trigonal CsPtTeO6 [P312, trigonal] | r2SCAN meta-GGA | magnetic moment 0.11 μB per atom
rhombohedral AgNiF6 [R-3, rhombohedral] | r²SCAN+U | magnetic moment 0.12 μB per atom
tetragonal CrPt9Al2 [P4/mmm, tetragonal] | r2SCAN meta-GGA | magnetic moment 0.00 μB per atom
Ti2RhGa [F-43m] | r2SCAN meta-GGA | magnetic moment 0.51 μB per atom
orthorhombic La3TiSe6 [Cmc2_1, orthorhombic] | r²SCAN+rVV10 | magnetic moment 0.10 μB per atom
cubic Y4CrGa12 [Im-3m, cubic] | r2SCAN meta-GGA | magnetic moment 0.00 μB per atom
hexagonal Y3Co8Sn4 [P6_3mc, hexagonal] | r2SCAN meta-GGA | magnetic moment 0.00 μB per atom; vs experimental value: saturation moment per atom 0.1693 μB (polycrystal, 2 K, isothermal magnetisation)
stannite Cu2MnGeSe4 | r2SCAN meta-GGA | magnetic moment 0.00 μB per atom
orthorhombic Y5BTe2 [Pbam, orthorhombic] | r²SCAN+rVV10 | magnetic moment 0.12 μB per atom
monoclinic K2PbPuTe4 [P2/m, monoclinic] | r²SCAN+rVV10 | magnetic moment 0.00 μB per atom
orthorhombic BaGdO3 [Imma, orthorhombic] | r2SCAN meta-GGA | magnetic moment 1.20 μB per atom
orthorhombic BiCu2O2(AsO4) [Pnma, orthorhombic] | r2SCAN meta-GGA | magnetic moment 0.00 μB per atom